DFT results

Calculations on a substitutional palladium impurity at the tantalum site in WC-type tantalum(III) nitride (25% Pd) with r²SCAN yield a lattice constant a of 2.967 Å, a lattice parameter c of 2.853 Å, an average bond length at the dopant site (6 nearest neighbors) of 2.332 Å and a change in cell volume per atom of 1.441 %.
With r²SCAN, we obtain for a substitutional indium impurity at the tin site in zinc hexafluorostannate [R3̄] (1 in 4) a lattice constant a of 5.141 Å, a lattice parameter c of 13.92 Å, an average bond length at the dopant site (6 nearest neighbors) of 2.071 Å and a change in cell volume per atom of -0.031 %.
Calculations on Pb substituting for Mg in Mg2C3 [C2/m] (4.17% Pb) with HSE yield a lattice constant a of 4.843 Å, a cell length b of 4.716 Å, a lattice parameter c of 5.060 Å, an average bond length at the dopant site (6 nearest neighbors) of 2.591 Å and a change in cell volume per atom of 2.903 %.
Calculations on Sr2AlGeP [P21/m] with r²SCAN yield a lattice constant a of 7.557 Å, a cell length b of 4.256 Å and a lattice parameter c of 9.374 Å.
Calculations on a substitutional sodium impurity at the silver site in Ag1 Ti2 [I4/mmm] (1 in 9) with r²SCAN yield a lattice constant a of 2.914 Å, a lattice parameter c of 12.20 Å, an average bond length at the dopant site (12 nearest neighbors) of 2.965 Å and a change in cell volume per atom of 1.139 %.
With r²SCAN, we obtain for a substitutional cadmium impurity at the nickel site in Bi1 F6 Ni1 [R3̄] (1 in 4) a lattice constant a of 5.146 Å, a lattice parameter c of 15.05 Å, an average bond length at the dopant site (6 nearest neighbors) of 2.205 Å and a change in cell volume per atom of -0.697 %.
With r²SCAN, we obtain for a substitutional indium impurity at the silicon site (site 2 of 5) in Si5 Sn1 [Cmc2₁] (1 in 30) a lattice constant a of 3.927 Å, a cell length b of 11.22 Å, a lattice parameter c of 13.11 Å, an average bond length at the dopant site (4 nearest neighbors) of 2.572 Å and a change in cell volume per atom of 1.581 %.
With r²SCAN, we obtain for a substitutional titanium impurity at the lutetium site in Cu1 Lu1 O2 [P6₃/mmc] (1 in 8) a lattice constant a of 3.386 Å, a lattice parameter c of 11.38 Å and a change in cell volume per atom of -2.379 %.
As measured, VRu (Pm-3m) has a = 3 Å (diffraction). Calculations on B2 VRu [Pm-3m] with r²SCAN yield a lattice constant a of 2.986 Å, a calculated density of 9.481 g/cm³, an avg. NN distance rNN of 2.586 Å and a shortest interatomic distance of 2.586 Å.
With GGA-PBEsol, we obtain for a substitutional iodine impurity at the tellurium site (4-fold site) in Cs1 Gd1 Te3 Zn1 [Cmcm] (1 in 18) a lattice constant a of 4.409 Å, a cell length b of 16.80 Å, a lattice parameter c of 11.65 Å, an average bond length at the dopant site (4 nearest neighbors) of 3.158 Å and a change in cell volume per atom of 1.478 %.
Calculations on Zn substituting for Co in La2CoAlO6 [R-3] (1 in 4) with r²SCAN yield a lattice constant a of 5.478 Å, a lattice parameter c of 13.20 Å, an average bond length at the dopant site (6 nearest neighbors) of 2.062 Å and a change in cell volume per atom of 4.771 %.
With r²SCAN, we obtain for Bi1 Mg15 [P6̄m2] a lattice constant a of 6.398 Å and a lattice parameter c of 10.31 Å.